DFT results

Li4NCl (space group R-3m, #166) (-1% (0001) biaxial strain) was studied in PBE0@PBE, where its computed minimum direct band gap equals 3.843 eV.
CuSiP2 (space group I-42d) was studied in DFT-r2SCAN, where its DOS within ~0.2 eV of E_F equals 0.541 states/eV per atom.
CrSiTe3 (space group R-3, #148) (uniaxially strained by +2.4% along [1-100], zero transverse strain) was studied in HISS, where its net spin moment equals 0.6 μB/atom. As measured, unstrained CrSiTe3 (layered van der Waals honeycomb, R-3) has a saturation moment per atom of 0.6 μB (single crystal, 2 K, isothermal magnetization).
Within DFT-PBEsol, Ba3In2O6 (space group I4/mmm) (-1% biaxial strain in the (110) plane) is found to have a computed band gap of 1.0 eV. In experiments on unstrained Ba3In2O6 (tetragonal, I4/mmm), the band gap is 2.8 eV (powder).
Within SCAN+rVV10, TaIrGe (space group F-43m) (+1% biaxial strain in the (110) plane) is found to have a volume of 18 Å3/atom.
Within HISS+SOC, Ba2P (space group Fm-3m, #225) (remark: without LO-TO splitting) is found to have a highest-frequency Γ mode without LO–TO splitting of 189 cm-1.
Ta2TiIr (space group Fm-3m, #225) was studied in rVV10, where its computed band gap equals 0.0 eV.
CuAu-ordered GaAlAs2 was studied in DFT-r2SCAN, where its volume equals 23 Å3/atom.
Mo2Cr3Fe (space group R-3m, #166) was studied in DFT-PBEsol, where its volume equals 12 Å3/atom.
Within DFT-PBEsol, MgCu2Zn4 (space group I4/mmm, #139) is found to have a bulk modulus B_0 of 100 GPa.
Within r2SCAN+rVV10, MgAs2 (space group I4_122, #98) is found to have a volume of 24 Å3/atom.
Within DFT-r2SCAN, WHfS4 (space group P-6m2, #187) is found to have a DOS within ~0.2 eV of E_F of 0.191 states/eV per atom.
Within DFT-PBEsol, CaLa2TiO6 (space group C2/m, #12) is found to have a speed of sound (shear waves, polycrystal) of 3.001 km/s and a Debye temperature from elastic wave velocities of 422.9 K.
Within DFT-r2SCAN, Ca2Au3Si (space group R-3m, #166) (lattice fixed to that of Ca2Pd3Si) is found to have a wavenumber of the lowest-lying optical phonon at the Brillouin zone centre (negative if imaginary) of 45.99 cm-1.
Within r2SCAN+D3(BJ), 2H-WSe2 (sheared by +4.5% between the [11-20] and [0001] axes) is found to have a computed minimum direct band gap of 1.613 eV. In the lab, unstrained WSe2 (2H, P63/mmc) shows a smallest direct gap of 1.73 eV.
CaMo2O4 (space group I4_1/amd, #141) (uniaxially strained by +3.6% along [100]) was studied in DFT-PBEsol, where its volume equals 12 Å3/atom.
WNb5C6 (space group P-6m2, #187) was studied in SevenNet-l3i5 (machine-learned potential), where its volume equals 12 Å3/atom.
Within DFT-HSE06, Al8P5Sb3 (space group Pm, #6) (+0.75% (010) biaxial strain) is found to have a computed band gap of 1.0 eV.
GaAl3AsP2Sb (space group Cm) was studied in DFT-HSE06, where its volume equals 23 Å3/atom.
AuCu4Ag (space group F-43m, #216) (lattice fixed to that of AuCu4In) was studied in DFT-r2SCAN, where its wavenumber of the lowest-lying optical phonon at the Brillouin zone centre (negative if imaginary) equals 66.18 cm-1.
Within BEEF-vdW, Ga2SeTeS (space group Cc, #9) is found to have a hole conductivity effective mass (directional harmonic mean) of 0.989 m_e and a Ga2SeTe2–Ga2SeS2 mixing energy (Imm2 endmembers as reference) of 18.07 meV atom⁻¹.
W3S8O (space group Cmmm, #65) (external pressure of 2 GPa) was studied in GFN1-xTB (tight binding), where its DOS within ~0.4 eV of E_F equals 0.458 states/eV per atom.
LiSr2AuO4 (space group P4/mmm, #123) was studied in DFT-HSE06, where its volume equals 14 Å3/atom.
Co2NiGe2 (space group R3m, #160) (external pressure of 8 GPa) was studied in DFT-r2SCAN, where its volumetric change equals -4.074 %.
Rb2NaLiZn2Se4 (space group C222, #21) was studied in GW (G0W0 from PBEsol), where its computed band gap equals 2.8 eV.
Within SCAN+rVV10, TaNi6Cu (space group P-6m2, #187) is found to have a DOS within ~0.2 eV of E_F of 0.933 states/eV per atom.
Within HSEsol, β-NaN3 is found to have a volume of 14 Å3/atom.
Within DFT-HSE06, W (space group Pm-3n) (+1.5% biaxial strain in the (001) plane) (remark: without LO-TO splitting) is found to have a highest-frequency Γ mode without LO–TO splitting of 249 cm-1.
AlAg2 (space group I4/mmm, #139) was studied in DFT-r2SCAN (remark: doubtful), where its mean carrier speed at the Fermi energy equals 12.35 10⁵ m/s.
BaCu2SnS2Se2 (space group C2, #5) was studied in DFT-PBEsol, where its hole conductivity effective mass (directional harmonic mean) equals 0.669 m_e.
Within DFT-PBEsol, CaH4O2BrCl (space group Cm) is found to have a volume of 17 Å3/atom.
Cu4Zr2Se3S3 (space group Cm, #8) was studied in DFT-HSE06, where its computed band gap equals 1.2 eV.